When Ir7In (space group Fm-3m) is calculated with DFT (r2SCAN), the average volume per atom is 14.8 Å³ per atom.
We ran MACE-MPA-0+D3(BJ) (machine-learned potential) on C16H4F10N4 (space group P-1) (at 2 GPa) and found that its average volume per atom is 9.8 Å³ per atom. Experimentally, C16H4F10N4 (P-1) at ambient pressure has a volume of 10.82 Å³/atom (100 K, diffraction).
We ran DFT (PBEsol) on PdCoNiSi6 (space group Imm2) and found that its average volume per atom is 13.6 Å³ per atom.
We ran DFT (PBEsol) on Nb2Cu3 (space group I4/mmm) and found that its average volume per atom is 14.0 Å³ per atom.
When MnB4 (space group Pnnm) is calculated with DFT (PBEsol), the average volume per atom is 7.1 Å³ per atom. Experiment gives MnB4 (C2/m) a volume of 7.33 Å³/atom (diffraction).
We ran MS-B86bl on Ba2IrO4 (space group I4/mmm) (-1% biaxial strain in the (001) plane) and found that its average volume per atom is 15.4 Å³ per atom.
When Cd3LaZr2 (space group P4/mmm) is calculated with SevenNet-l3i5 (machine-learned potential) (remark: doubtful: it relaxed to a cell whose proportions differ from the given one's by over 8%), the average volume per atom is 24.0 Å³ per atom.
We ran hybrid DFT (HSE06) on Sc3Sn (space group Pm-3m) and found that its average volume per atom is 23.1 Å³ per atom.